{"formula": "RbLiRhF6", "sg": "P312, #149", "xc": "SevenNet-0+D3(BJ) (machine-learned potential)", "volume [Å³/atom]": 16.3}
{"formula": "Sr4Pt2Pd", "sg": "R-3m, #166", "xc": "SOGGA11", "volume [Å³/atom]": 30.6}
{"formula": "CaScTaIr2", "sg": "I-4m2, #119", "xc": "PET-MAD-S 1.6 (machine-learned potential)", "volume [Å³/atom]": 21.0}
{"formula": "LaAuInGa2", "sg": "Imm2, #44", "xc": "PET-OMat-S (machine-learned potential)", "volume [Å³/atom]": 22.7}
{"formula": "ordered Hg0.75Cd0.25Se0.125S0.375Te0.5", "sg": "Pm, #6", "xc": "PET-OMat-S (machine-learned potential)", "volume [Å³/atom]": 32.1}
{"formula": "IrAl3", "sg": "P63/mmc, #194", "xc": "DFT (r2SCAN)", "volume [Å³/atom]": 15.3}
{"formula": "Ga2In4AsSb5", "sg": "Pmm2, #25", "xc": "PET-OMAD-S (machine-learned potential)", "volume [Å³/atom]": 31.4}
{"formula": "Hf2Zr6ON", "sg": "Fm-3m, #225", "xc": "DFT (r2SCAN)", "volume [Å³/atom]": 18.7}
{"formula": "sanguite (KCuCl3)", "sg": "P21/c", "xc": "PBEsol+D3(BJ)", "remark": "not the ground state; doubtful", "volume [Å³/atom]": 21.4, "lab value": "volume 24.06 Å³/atom (diffraction)"}
{"formula": "V2WSi2", "sg": "P4/mbm, #127", "xc": "PET-OMAD-S (machine-learned potential)", "volume [Å³/atom]": 13.2}
{"formula": "ordered Ga0.75Al0.25P0.5Sb0.5", "sg": "Cm, #8", "xc": "DFT (r2SCAN)", "volume [Å³/atom]": 24.6}
{"formula": "Mo2HfTaC2N2", "sg": "C2/m, #12", "xc": "PET-MAD-S 1.6 (machine-learned potential)", "volume [Å³/atom]": 10.8}
{"formula": "La2P2SeS", "sg": "Pnma", "xc": "hybrid DFT (HSE06)", "volume [Å³/atom]": 23.9}
{"formula": "ZrCo2Al", "sg": "Pm-3m, #221", "xc": "MACE-MPA-0 (machine-learned potential)", "volume [Å³/atom]": 13.9}
{"formula": "ordered Mg0.5Zn0.25Hg0.25F", "sg": "P2/m, #10", "xc": "DFT (r2SCAN)", "volume [Å³/atom]": 16.4}
{"formula": "CdHg11S12", "sg": "Pm", "xc": "DFT (PBEsol)", "volume [Å³/atom]": 25.5}
{"formula": "ordered K0.25Rb0.75Cl2F", "sg": "I4/mmm, #139", "xc": "PET-MAD-S 1.6+D3(BJ) (machine-learned potential)", "volume [Å³/atom]": 25.7}
{"formula": "Ti3SiGe5", "sg": "C2, #5", "xc": "hybrid DFT (HSE06)", "volume [Å³/atom]": 15.3}
{"formula": "ZrCuSn", "sg": "P63mc", "xc": "MACE-MPA-0 (machine-learned potential)", "volume [Å³/atom]": 19.0}
{"formula": "Hf2TaMoGe2", "sg": "Pmc21, #26", "xc": "MACE-MPA-0 (machine-learned potential)", "volume [Å³/atom]": 17.6}
{"formula": "Sr2ScSbO6", "sg": "P21/c, #14", "xc": "DFT (r2SCAN)", "volume [Å³/atom]": 13.0}
{"formula": "Pb5SSe3Te", "sg": "I4mm", "xc": "DFT (PBEsol)", "volume [Å³/atom]": 29.0}
{"formula": "CrSi2-type NbGe2", "xc": "DFT (PBEsol)", "volume [Å³/atom]": 15.9}
{"formula": "ordered Ge0.5Si0.5O2", "sg": "P-421m, #113", "xc": "DFT (PBEsol)", "volume [Å³/atom]": 8.6}
{"formula": "chalcopyrite AgInSe2", "sg": "I-42d", "xc": "PET-OMat-S+D3(BJ) (machine-learned potential)", "volume [Å³/atom]": 27.8, "lab value": "volume 27.00 Å³/atom (diffraction)"}
{"formula": "ordered YGaI2.5Cl1.5", "sg": "P1, #1", "xc": "rVV10", "volume [Å³/atom]": 37.0}
{"formula": "ZrIr", "sg": "Cmcm, #63", "xc": "PET-MAD-S 1.6 (machine-learned potential)", "volume [Å³/atom]": 18.4, "lab value": "ZrIr (Pm-3m): volume 18.26 Å³/atom (diffraction)"}
{"formula": "rutile HfO2", "xc": "TM", "volume [Å³/atom]": 12.5, "lab value": "HfO2 (P21/c): volume 11.53 Å³/atom (diffraction)"}
{"formula": "Mn4Ir2Rh4Pt2Al3Ga", "sg": "Fmm2", "xc": "DFT (PBEsol)", "volume [Å³/atom]": 13.6}
{"formula": "ordered Mg0.5Cd0.5Zn2Rh4Ge", "sg": "I4/mmm, #139", "xc": "DFT (r2SCAN)", "volume [Å³/atom]": 13.9}
{"formula": "Sc2Au3Ag", "sg": "P4mm", "xc": "PET-OMAD-S (machine-learned potential)", "volume [Å³/atom]": 17.8}
{"formula": "AgNO3", "sg": "P21212", "xc": "DFT (LDA)", "remark": "doubtful: it relaxed to a cell whose proportions differ from the given one's by over 8%", "volume [Å³/atom]": 11.9, "lab value": "AgNO3 (Pbca): volume 12.97 Å³/atom (diffraction)"}